First-principles data

crystal & symmetry & case & expt. & theory & remark & result \\
\hline
Sc2AsTe & R-3m & - & - & r²SCAN & - & density of states within about 0.2 eV of the Fermi level 0.460 states/eV per atom; mean Fermi velocity 4.764 10⁵ m/s; Drude plasma energy (mean over directions) 3.751 eV; Drude plasma energy (in the basal plane) 4.210 eV; Drude plasma energy (along c) 2.600 eV; resistivity times mean free path, ρλ (mean over directions) 18.20 10⁻¹⁶ Ω m² \\
monoclinic MgHg$_3$S$_2$SeTe & Cm & - & - & r2SCAN+D4+SOC & - & energy of mixing from Hg4S2SeTe and Mg4S2SeTe in the Cm structure 16.11 meV/atom \\
Au3Cu2Ag & C2/m & - & - & EAM (force field) & - & bulk modulus 147 GPa \\
tetragonal MgCdZn$_2$Se$_4$ & P$\bar{4}$2m & - & - & mBEEF & - & mean electron effective mass 0.16 electron masses \\
BaSb2Te4 & R-3m & - & - & MGGAC & - & mean electron effective mass 0.23 electron masses \\
monoclinic Sc$_2$InAlN$_4$ & P2/m & uniaxial ε_[100] = +3.6%, ε$_⊥$ = 0 & - & DD-RSH-CAM & - & theoretical band gap 2.75 eV \\
rock-salt ZrN & Fm-3m & - & volume = 11.99 Å³/atom (diffraction) & PBEsol & - & volume 11.8 Å³ per atom \\
hexagonal ZrAgCu & P$\bar{6}$m2 & - & - & PBEsol & - & resistivity times mean free path, ρλ (in the basal plane) 11.72 10⁻¹⁶ Ω m²; resistivity times mean free path, ρλ (along c) 8.585 10⁻¹⁶ Ω m² \\
cubic CsRbZnTe & F$\bar{4}$3m & - & - & r2SCAN+D3(BJ)-ATM & - & hole mass (harmonic mean over directions) 0.807 m_e \\
hexagonal FeGa$_2$Al$_6$ & P$\bar{6}$2m & - & - & HISS & - & density of states within about 0.2 eV of the Fermi level 0.231 states/eV per atom; spin polarisation near the Fermi level 5.37 %; largest spin moment on one atom 1.734 μB \\
tetragonal BaZnIn$_3$ & I$\bar{4}$m2 & - & - & OFR2 & doubtful: it includes the strain energy of another functional's geometry & formation energy -0.40 eV per atom \\
hexagonal Ti$_2$Zn & P6$_3$/mmc & fixed Ti$_2$Al cell & - & PBEsol+SOC & - & density of states within about 0.2 eV of the Fermi level 1.656 states/eV per atom; largest spin moment on one atom 0.287 μB; largest orbital moment on one atom, in size 0.005 μB \\
cubic Ni$_7$Cu & Fm$\bar{3}$m & - & - & OFR2 & - & volume 10.5 Å³ per atom \\
GaAlNAs & P2221 & +2% biaxial strain in the (010) plane, other dimensions held & - & HSE06 & - & theoretical band gap 0.00 eV \\
monoclinic VAs$_4$ & C2/c & - & - & PET-OMat-S (machine-learned potential) & without LO-TO splitting & highest zone-center phonon frequency 279 cm⁻¹ \\
monoclinic In$_2$S$_3$ & C2/m & - & - & LDA & - & lowest optical phonon at the zone centre (negative if imaginary) -31.96 cm⁻¹ \\